First-principles data

Calculations on the (11-22) surface of Ga23Sn2As11P12 [P3m1] with r2SCAN yield a specific surface energy of 0.87 J m-2.

Calculations on FeGa(AsO4)2 [I-4] with r2SCAN+U yield a maximum magnetic moment on an individual atom of 3.84 Bohr magnetons, a saturation magnetic polarisation Js of 0.00 T and an energy change from FM to the most stable non-FM ordering of -4 meV per magnetic atom.

Calculations on the (110) surface plane of LaCu3O4 [Pm-3n] with r2SCAN yield a DFT-r2SCAN adsorption energy of atomic fluorine of -0.39 eV.

Calculations on the (0001) surface of Ni2Si [P-3m1] (no spin) with r2SCAN yield a specific surface energy of 1.63 J m-2.

With r2SCAN, we obtain for Zr2O3(TeO3) [P21] an atomic volume of 13.1 Å3/atom.

Calculations on Sc2Zr2GeS8 [P21/c] with r2SCAN yield a bulk modulus B of 44 GPa.

Calculations on CuIn2PS2 [I-4m2] with HSE06 yield a formation enthalpy of -0.52 eV per atom.

Calculations on BiMg2ScO6 [R3] with r2SCAN yield a formation enthalpy of -2.49 eV per atom.

With r2SCAN, we obtain for the (10-10) surface plane of Al2Si2O7 [P-31m] a valence band maximum below the vacuum level of 7.06 eV.

Calculations on In14Ga13Sn2P27 [Pm] with r2SCANh yield an atomic volume of 23.3 Å3/atom.

With HSE06, we obtain for BiSBr [P-3m1] a calculated smallest direct band-gap energy Eg,dir of 1.85 eV. In the lab, BiSBr (Pnma) shows a smallest direct gap of 1.97 eV (nanostructure, diffuse reflectance).

Calculations on the (101) surface plane of HfW2N4 [Pbcn] with r2SCAN yield a specific surface energy of 2.60 J m-2.